Formula, Symmetry, System, observed, Theory, Volume [Å³ per atom]
Li2AlH5, P4/mmm, -, -, vdW-DF3-opt1, 9.9
Ti4RhAu, P4/mmm, -, -, r2SCAN+SOC, 16.1
rhombohedral Si2Ge3, R3m, -, -, GFN1-xTB (tight binding), 23.4
cubic MgCoSb, F-43m, -, -, DFT (PBEsol), 17.8
SC16 gallium arsenide, Pa-3, -, GaAs (F-43m): volume 22.59 Å³/atom (diffraction), bond-order (force field), 20.7
trigonal Sn2S3Se, P-3m1, -, -, optPBE-vdW, 25.2
tetragonal ScTiZr6Cu4, I4mm, -, -, hybrid DFT (HSE06), 18.9
trigonal AgLi2LaP2, P-3m1, -, -, DFT (LDA), 16.9
triclinic Ag2SnGeAs2, P1, -, -, DFT (PBEsol), 22.5
monoclinic Co2NiAl3, C2/m, -, -, hybrid DFT (HSE06), 11.7
tetragonal NbNi, P4/mmm, -, -, DFT (PBEsol), 13.8
monoclinic MnNiP4, P2/m, -, -, DFT (r2SCAN), 13.1
tetragonal SrYNO, P4/mmm, -, -, DFT (PBEsol), 15.5
MgGa2S3Te, P1, -, -, DFT (r2SCAN), 24.8
monoclinic Li2YScSe4, P2/m, -, -, PET-OMat-S (machine-learned potential), 22.1
orthorhombic NaAu2PSe4, I222, at 1.5 GPa, -, PET-OMat-S (machine-learned potential), 25.4
2H-SnS2, P-3m1, -, -, CHGNet 0.3.0+D3(BJ) (machine-learned potential), 22.5
rhombohedral MgCdS2, R3m, (0001) in-plane biaxial strain of -0.75%, -, PBEsol+D3(BJ), 23.1
Pb4Te2BrCl3, Cm, -, -, rVV10, 33.4
orthorhombic aluminum tetraoxycarbide, Cmc21, (001) in-plane biaxial strain of +1%, unstrained Al4CO4 (Cmc21): volume 12.46 Å³/atom (diffraction), DFT (PBEsol), 12.6
hexagonal V4SiC2P, P-6m2, -, -, r2SCAN+D3(BJ)-ATM, 11.0
trigonal sodium hexafluorobismuthate, P312, -, NaBiF6 (R-3): volume 16.36 Å³/atom (diffraction), hybrid DFT (HSE06), 16.4
monoclinic Ge2PtSe5S, Cm, -, -, r2SCAN+rVV10, 22.2
monoclinic Sn4PbSeTe4, Cm, -, -, revPBE0, 33.3
hexagonal tantalum diboride, -, (10-10) in-plane biaxial strain of +1.2%, unstrained TaB2 (P6/mmm): volume 8.98 Å³/atom (diffraction), DFT (PBEsol), 9.2
tetragonal Hg2Zn2SeTe3, P-4m2, -, -, MACE-MPA-0 (machine-learned potential), 31.6
monoclinic RuGe2, C2/m, -1% uniaxial deformation along [100], -, DFT (r2SCAN), 15.5
InAl3Sb4, Amm2, -, -, PET-OMat-S (machine-learned potential), 31.7
InGaAl4Te6, Cm, -, -, PET-OMAD-S+D3(BJ) (machine-learned potential), 28.8
trigonal Y3Zn2Ga, P-3m1, -, -, DFT (r2SCAN), 22.7
In6Sb2SeS3, Amm2, -, -, PET-OMAD-S (machine-learned potential), 24.3
monoclinic CsInSe2, C2/c, -, -, PET-OMat-S+D3(BJ) (machine-learned potential), 36.9